Calculated properties

monoclinic GaAl2Cu6Mg3 (space group C2/m, monoclinic) was studied in r²SCAN, where its volume equals 13.8 Å³ per atom.
Within MACE-MPA-0 (machine-learned potential), rhombohedral InBNAs (space group R3m, rhombohedral) is found to have a volume of 15.4 Å³ per atom.
Within r²SCAN, tetragonal Mo2Ge3 (space group I4/mmm, tetragonal) is found to have a volume of 15.1 Å³ per atom.
Within LDA, Ag3Ga (space group Pm-3m) (-1.6% biaxial strain in the (111) plane) is found to have a volume of 15.6 Å³ per atom.
LiInS2 (space group R3m) was studied in PET-OMat-S (machine-learned potential), where its volume equals 23.4 Å³ per atom. When LiInS2 (Pna21) is measured, the volume is 22.43 Å³/atom (diffraction).
Within r²SCAN, Au2Cu3 (space group I4/mmm) (at 3 GPa) is found to have a volume of 13.7 Å³ per atom.
Within optB88-vdW, ScS (space group P-6m2) is found to have a volume of 18.1 Å³ per atom. Experimentally, ScS (Fm-3m) has a volume of 17.23 Å³/atom (diffraction).
Within PBEsol, LaTaO4 (space group Cmc21) (+1% uniaxial strain along [010]) is found to have a volume of 13.6 Å³ per atom. As measured, unstrained LaTaO4 (Cmc21) has a volume of 13.63 Å³/atom (diffraction).
trigonal ZrTiC (space group P3m1, trigonal) was studied in PET-OMAD-S (machine-learned potential), where its volume equals 14.9 Å³ per atom.
Within HSE06, InSbS2 (space group P4/mmm) is found to have a volume of 22.9 Å³ per atom.
Within PET-OMat-S (machine-learned potential), La2Fe2O3S2 (space group I4/mmm) is found to have a volume of 16.9 Å³ per atom.
1T-tantalum disulfide (+2.4% biaxial strain parallel to (0001)) was studied in LDA, where its volume equals 18.6 Å³ per atom. In experiments on unstrained TaS2 (Fmm2), the volume is 35.06 Å³/atom (diffraction).
tetragonal Zn2Ir2La (space group I4/mmm, tetragonal) was studied in r²SCAN+SOC, where its volume equals 18.5 Å³ per atom.
Within MACE-MPA-0 (machine-learned potential), tetragonal ZrAg2MgSe4 (space group I-42m, tetragonal) is found to have a volume of 28.7 Å³ per atom.
Within mBEEF, In2Al3P2Sb3 (space group R3m) is found to have a volume of 27.8 Å³ per atom.
Within PBEsol, tetragonal RhCaSi (space group P4/nmm, tetragonal) is found to have a volume of 19.1 Å³ per atom.
Within SevenNet-0 (machine-learned potential), rhombohedral ErBaB2O6 (space group R-3, rhombohedral) is found to have a volume of 14.6 Å³ per atom.
tetragonal Ta2Se (space group P4/nmm, tetragonal) was studied in vdW-DF3-opt1, where its volume equals 18.7 Å³ per atom. When it is measured, the volume is 18.67 Å³/atom (diffraction).
rhombohedral CrF6 (chromium hexafluoride) (space group R-3, rhombohedral) (pressure: 4 GPa) was studied in rVV10, where its volume equals 11.0 Å³ per atom.
Within r²SCAN, KNa2ZnH5 (space group Immm) (-1.5% biaxial strain in the (001) plane) is found to have a volume of 12.6 Å³ per atom.
rosiaite-type manganese antimonate was studied in PET-OMat-S (machine-learned potential), where its volume equals 12.7 Å³ per atom. In the lab, it shows a volume of 12.16 Å³/atom (298 K, diffraction).
Within HSE06, orthorhombic Al9WNbZr (space group Fmm2, orthorhombic) is found to have a volume of 15.8 Å³ per atom.
monoclinic MgOBr (space group C2/m, monoclinic) was studied in MACE-MPA-0+D3(BJ) (machine-learned potential), where its volume equals 17.0 Å³ per atom.
monoclinic ordered HgS0.25Se0.75 (space group Cm, monoclinic) was studied in Stillinger-Weber (force field), where its volume equals 27.3 Å³ per atom.